Calculated properties

DFT (r2SCAN) predicts that Cu2Mg3S4 [R-3m] has a volume of 16.4 Å³/atom.
r²SCAN+rVV10 predicts that KCu5S3 [Pmma] has a volume of 17.1 Å³/atom.
DFT-PBEsol predicts that B1 Rh3 Sc1 [Pmmm, No. 47] has a volume of 13.6 Å³/atom. In the lab, B1 Rh3 Sc1 (Pm-3m) shows a volume of 13.56 Å³/atom (diffraction).
r²SCAN+U gives Ca5 Mn3 O8 [F222, No. 22] a volume of 12.7 Å³/atom.